First-principles data

## BeNb2GdB5 (P63/mmc)
r²SCAN results
average volume per atom: 10.4 Å3/atom

## Pb5Sm2Li9 (C2)
the learned potential PET-OMat, at its own relaxed structure and not DFT's results
V0 (MLIP-relaxed structure): 21.88 Å3/atom
MLIP formation energy (MLIP-relaxed structures): -0.323 eV/atom
formation energy with respect to competing phases, with relaxations and energies from the same ML interatomic potential: 94 meV per atom

## VRbCl3 (Pm-3m)
r²SCAN+U results
average volume per atom: 25.2 Å3/atom
experiment: VRbCl3 (P63/mmc): volume = 25.77 Å³/atom (diffraction)

## CsCl-type TbTe
PBE results
crystallographic density Dx: 8.72 g/cm^3
total density of states (TDOS) at EF: 0.67 per eV per atom

## Li4NH (I41/a)
PBE results
crystallographic density Dx: 1.22 g/cm^3
energy relative to competing phases: -1 meV per atom
E_coh per atom: 2.72 eV/atom

## PdCoLaBaO6 (R-3)
r²SCAN+U results
average volume per atom: 12.9 Å3/atom

## Pd3Y2Si2 (Pbam)
r²SCAN results
magnetic moment: 0.00 μ_B/atom

## Na5KO3 (C2/m)
PBE results
elastic shear modulus: 17.3 GPa
Young's modulus: 42 GPa